DFT results

r²SCANh predicts that tetragonal K$_{4}$Cd$_{4}$As$_{2}$BiSb (space group I4mm, tetragonal) (lattice fixed to that of K$_{4}$Mg$_{4}$As$_{2}$BiSb) has a calculated band gap of 0.85 eV. HSE06@PBE gives vacancy-ordered double perovskite Cs$_{2}$SnCl$_{6}$ a calculated band gap of 4.03 eV. Experimentally, it has an optical gap of 4.39 eV (powder, UV-vis absorption edge). GGA-PBEsol gives monoclinic Cu$_{2}$Mn$_{2}$TeO$_{6}$ (space group C2/m, monoclinic) (remark: not the ground state) an electronic density of states near the Fermi level (within about 0.4 eV) of 0.162 states/eV per atom, a spin polarization P close to the Fermi level of 96.24 % and a maximum local spin moment of 3.298 μB. GGA-PBEsol gives rhombohedral CdMg$_{3}$S$_{3}$Te (space group R3m, rhombohedral) a calculated band gap of 1.54 eV. rev-vdW-DF2 gives NaHSe (space group Ama2) a K$_{0}$ of 10 GPa. PBE0 gives trigonal LiRhSe$_{2}$ (space group P$\bar{3}$m1, trigonal) (at 8 GPa) a calculated smallest direct gap of 2.210 eV. LDA predicts that orthorhombic C$_{2}$H$_{6}$Cl$_{5}$SeTa (space group Cmc2$_{1}$, orthorhombic) (strained +2.25% in shear between [001] and [100]) (remark: doubtful: the cell may not be fully relaxed) has an electron effective mass m* of 4.55 m0. GGA-PBEsol gives orthorhombic Sr$_{4}$Ni$_{3}$Sb (space group Pmm2, orthorhombic) (remark: without LO-TO splitting) a highest Γ-point phonon frequency of 268 cm⁻¹. MS2 gives D019 WIr$_{3}$ (space group P6$_{3}$/mmc, hexagonal) ((11$\bar{2}$0) plane strained biaxially by +1.6%, remaining dimensions unchanged) an electronic density of states near the Fermi level (within about 0.2 eV) of 0.559 states/eV per atom. SevenNet-0 (machine-learned potential) gives NbFe2Si (space group Fm-3m) a formation energy of -0.46 eV atom⁻¹. r²SCAN gives tetragonal W$_{3}$Si$_{2}$ (space group P4/mbm, tetragonal) (biaxially strained by +1% in the (001) plane) an electronic density of states near the Fermi level (within about 0.2 eV) of 0.468 states/eV per atom, an E$_{strain}$ of 3.265 meV per atom and an average in-plane stress (tensile positive) of 3.410 GPa. GGA-PBEsol predicts that trigonal MnIr$_{3}$Al$_{2}$ (space group P$\bar{3}$m1, trigonal) (at 5 GPa) has a cell length a of 4.206 Å, a lattice constant c of 5.155 Å, a mass per unit volume of 14.41 g/cm³, an average nearest-neighbor distance of 2.566 Å, a shortest Mn–neighbor distance in the first coordination shell of 2.578 Å and a maximum first-shell bond length around manganese of 2.583 Å. r²SCAN gives tetragonal Pu$_{2}$InSi (space group P4/mmm, tetragonal) (remark: not the ground state) a formation energy of -0.47 eV atom⁻¹. r²SCAN predicts that rhombohedral Mg$_{4}$PdZn$_{2}$ (space group R$\bar{3}$m, rhombohedral) (lattice fixed to that of Mg$_{4}$PdAu$_{2}$) has an electronic density of states near the Fermi level (within about 0.2 eV) of 0.299 states/eV per atom. PET-MAD-S 1.6+D3(BJ) (machine-learned potential) predicts that In7GaSb8 (space group P-4m2) (+0.8% uniaxial strain along [110]) has a V/N of 33.7 Å³/atom. HSE06+D3(BJ) predicts that Ga2Sc2Se3Te3 (space group P2/m) has a formation energy of -1.05 eV atom⁻¹. LDA predicts that UPd2Ge2 (space group I4/mmm) has a formation energy of -0.41 eV atom⁻¹. PBEsol+DMFT gives cubic NiBr$_{2}$ (space group Pa$\bar{3}$, cubic) (remark: not the ground state) a largest local d moment surviving at long times in the paramagnet of 1.849 μB and a largest instantaneous d-shell moment m$_{inst}$ of 1.893 μB. r²SCAN predicts that rhombohedral Ti$_{2}$GaC (space group R3m, rhombohedral) (ε_[1$\bar{1}$00] = -2%, uniaxial) has a cell length a of 3.016 Å, a lattice constant c of 20.26 Å, a mass per unit volume of 5.473 g/cm³, an average nearest-neighbor distance of 2.265 Å, a shortest Ti–neighbor distance in the first coordination shell of 2.069 Å and a maximum first-shell bond length around titanium of 2.117 Å. PBEsol+SOC predicts that Cr3Ge (space group P63/mmc) has an electronic density of states near the Fermi level (within about 0.2 eV) of 0.975 states/eV per atom. GGA-PBEsol gives orthorhombic K$_{2}$SnAs$_{2}$ (space group Ibam, orthorhombic) (ε_[010] = +1.6%, uniaxial) a V/N of 33.5 Å³/atom. HSE gives rhombohedral Ga$_{4}$B$_{3}$As$_{7}$ (space group R3m, rhombohedral) (biaxially strained by +1% in the (0001) plane) a cell length a of 3.775 Å, a lattice constant c of 64.87 Å, a mass per unit volume of 5.202 g/cm³, an average nearest-neighbor distance of 2.219 Å, a shortest As–neighbor distance in the first coordination shell of 2.067 Å and a maximum first-shell bond length around arsenic of 2.448 Å. B3LYP predicts that stannite-type Cu$_{2}$CdGeTe$_{4}$ (biaxially strained by +1.2% in the (001) plane) has a calculated smallest direct gap of 0.890 eV. GGA-PBEsol predicts that TaV3B4 (space group Pm) has an electronic density of states near the Fermi level (within about 0.4 eV) of 0.314 states/eV per atom and an E − E(Cm ordering) of -4.688 meV per atom.